Simulation summary

In experiments on undoped Cu2ZnGeS4 (I-4), the band gap is 2.25 eV (single crystal, spectroscopic ellipsometry at room temperature). We ran HSE06 on a Mn-for-Cu substitution (Mn_Cu) (site 1 of 2) in kesterite CZGS (substitution level 1/8) (remark: doubtful: the moment doesn't fit the electron count, so bands are partly filled on this k-mesh) and found that its calculated widest gap near the Fermi level is 1.608 eV, its calculated gap between filled and empty levels is 0.000 eV, its net spin moment of the cell is 4.75 μB and its largest spin moment on one atom is 4.400 μB.

We ran HSEsol on a neutral Ga vacancy (site 3 of 5) in In3Ga5Se8 (P3m1) (64-atom cell) (remark: doubtful: the moment doesn't fit the electron count, so bands are partly filled on this k-mesh) and found that its calculated widest gap near the Fermi level is 0.819 eV, its calculated gap between filled and empty levels is 0.000 eV, its net spin moment of the cell is 0.644 μB and its largest spin moment on one atom is 0.054 μB.

We ran HSE06 on neutral H in an interstitial position (H_i) in BaHfSe3 (Cmcm) (30-atom host supercell) and found that its calculated widest gap near the Fermi level is 0.974 eV and its calculated gap between filled and empty levels is 0.000 eV.

We ran HSE06+D3(BJ) on a neutral missing S atom (V_S) in Hf3Sn2S2Se8 (P-3m1) (45-atom host supercell) and found that its calculated widest gap near the Fermi level is 0.933 eV and its calculated gap between filled and empty levels is 0.933 eV.

When Ge substituting for Pb (site 5 of 6) in Pb6S2Se3Te (Pm) (1 in 12) is calculated with r2SCAN, the calculated widest gap near the Fermi level is 0.847 eV and the calculated gap between filled and empty levels is 0.847 eV.

When Al3PAs2 (Pm) is calculated with LDA, the calculated widest gap near the Fermi level is 1.438 eV and the calculated gap between filled and empty levels is 1.438 eV.

We ran HSE06 on a neutral Bi-on-Se antisite defect (Bi_Se) (site 5 of 6) in β-KP2BiSe6 (40-atom host supercell) and found that its calculated widest gap near the Fermi level is 1.070 eV, its calculated gap between filled and empty levels is 1.070 eV, its net spin moment of the cell is 1 μB and its largest spin moment on one atom is 0.297 μB.

When Bi substituting for As in BaHfAs2O8 (P-3) (16.7% Bi) is calculated with TPSS, the calculated widest gap near the Fermi level is 2.292 eV and the calculated gap between filled and empty levels is 2.292 eV.

We ran HSE06+D3(BJ) on HfSnS4 (C2/m) and found that its calculated widest gap near the Fermi level is 1.059 eV and its calculated gap between filled and empty levels is 1.059 eV.

When a Ge-for-Bi substitution (Ge_Bi) (site 1 of 2) in Sr2Bi2O5 (Pnma) (substitution level 1/8) is calculated with LDA (remark: doubtful), the calculated widest gap near the Fermi level is 0.613 eV.

We ran PBEsol on a Hg-for-In substitution (Hg_In) in InGaAlN3 (Cc) (substitution level 1/6) and found that its calculated widest gap near the Fermi level is 1.395 eV.

We ran DD-PBE0 on pyrochlore lutetium titanate and found that its calculated widest gap near the Fermi level is 4.413 eV and its calculated gap between filled and empty levels is 4.413 eV.

We ran optPBE-vdW on YSc6GaN8 (Pmm2) and found that its calculated widest gap near the Fermi level is 0.256 eV and its calculated gap between filled and empty levels is 0.256 eV.

When Lu2TaNbO8 (P2) is calculated with PBEsol, the calculated widest gap near the Fermi level is 3.546 eV and the calculated gap between filled and empty levels is 3.546 eV.

When a Hg-for-Ga substitution (Hg_Ga) in Ga2S2Se (I41md) (substitution level 1/12) is calculated with HSE06, the calculated widest gap near the Fermi level is 2.657 eV, the calculated gap between filled and empty levels is 0.110 eV, the net spin moment of the cell is 1 μB and the largest spin moment on one atom is 0.379 μB.

We ran LDA on CaSn2O4 (Imma) and found that its calculated widest gap near the Fermi level is 1.437 eV and its calculated gap between filled and empty levels is 1.437 eV.

Experimentally, undoped Bi2S3 (orthorhombic, Pnma) has a band gap of 1.3 eV. When a Ti-for-Bi substitution (Ti_Bi) (site 2 of 3) in bismuth(III) sulfide (P-1) (substitution level 1/12) is calculated with RS-DDH (remark: doubtful), the calculated widest gap near the Fermi level is 0.814 eV.

In the lab, SiO2 (phase not stated) shows a band gap of 9.0 eV (300 K). When SiO2 (P212121) is calculated with DD-RSH-CAM, the calculated widest gap near the Fermi level is 10.95 eV and the calculated gap between filled and empty levels is 10.95 eV.

When beryllium diphosphide (P41212) is calculated with HSE06, the calculated widest gap near the Fermi level is 2.105 eV and the calculated gap between filled and empty levels is 2.105 eV.

Experimentally, undoped LiNbO3 (R3c) has a band gap of 4.0 eV (approximate value). When an Y-for-Nb substitution (Y_Nb) in ilmenite LN (substitution level 1/8) is calculated with r2SCAN+D3(BJ)-ATM, the calculated widest gap near the Fermi level is 3.935 eV and the calculated gap between filled and empty levels is 3.935 eV.

We ran r2SCAN on Sn4PtSe10 (P-3m1) and found that its calculated widest gap near the Fermi level is 0.214 eV and its calculated gap between filled and empty levels is 0.214 eV.

Experiment gives undoped CuAlS2 (I-42d) a band gap of 3.49 eV (300 K, optical). When a Sn-for-Cu substitution (Sn_Cu) in chalcopyrite copper aluminum sulfide (I-42d) (substitution level 1/10) is calculated with CAM-B3LYP (remark: doubtful), the calculated widest gap near the Fermi level is 2.992 eV and the calculated gap between filled and empty levels is 2.992 eV.

Measurements on undoped KTa0.5Nb0.5O3 (alloy) find a band gap of 3.6 eV. When a neutral missing O atom (V_O) (site 2 of 3) in ordered KTa0.5Nb0.5O3 (Imm2) (30-atom host supercell) is calculated with r2SCAN (remark: doubtful: the moment doesn't fit the electron count, so bands are partly filled on this k-mesh), the calculated widest gap near the Fermi level is 1.559 eV and the calculated gap between filled and empty levels is 0.000 eV.

We ran optB88-vdW on MgSnO2 (Ama2) and found that its calculated widest gap near the Fermi level is 2.261 eV and its calculated gap between filled and empty levels is 2.261 eV.

We ran HSE06 on Sr substituting for Rb in Cs2RbAlCl6 (Fm-3m) (1 in 4) and found that its calculated widest gap near the Fermi level is 5.617 eV and its calculated gap between filled and empty levels is 0.000 eV.

When As substituting for P in AlPSe3 (C2/m) (1 in 6) is calculated with HSE06+D3(BJ), the calculated widest gap near the Fermi level is 1.409 eV and the calculated gap between filled and empty levels is 1.409 eV.

When a neutral missing Cl atom (V_Cl) in sodium hexachloromolybdate(III) (P-31c) (40-atom host supercell) is calculated with r2SCAN, the calculated widest gap near the Fermi level is 1.329 eV and the calculated gap between filled and empty levels is 1.329 eV.

When a neutral Pd interstitial (Pd_i) in Rb2PdF2Cl2 (Cmmm) (28-atom host supercell) is calculated with HSE06 (remark: doubtful: the run may have ended in a false, metastable or unconverged electronic or spin state), the calculated widest gap near the Fermi level is 0.577 eV, the calculated gap between filled and empty levels is 0.000 eV, the net spin moment of the cell is 2 μB and the largest spin moment on one atom is 0.703 μB.

In the lab, PtS (P42/mmc) shows a band gap of 1.4 eV (powder, diffuse reflectance). We ran HISS on PtS (P42/mmc) and found that its calculated widest gap near the Fermi level is 2.300 eV and its calculated gap between filled and empty levels is 2.300 eV.

When neutral Cu in an interstitial position (Cu_i) in Ga2AlBAs4 (Cm) (48-atom host supercell) is calculated with HSE06, the calculated widest gap near the Fermi level is 0.911 eV and the calculated gap between filled and empty levels is 0.000 eV.

When a neutral H interstitial in LiCaN (P42/mmc) (24-atom cell) is calculated with HSE06, the calculated widest gap near the Fermi level is 1.773 eV and the calculated gap between filled and empty levels is 0.000 eV.

Measurements on undoped BeSe (F-43m) find a band gap of 4.2 eV. We ran HISS on Ir substituting for Be in zinc-blende BeSe (F-43m) (1 in 27) (remark: doubtful) and found that its calculated widest gap near the Fermi level is 1.899 eV.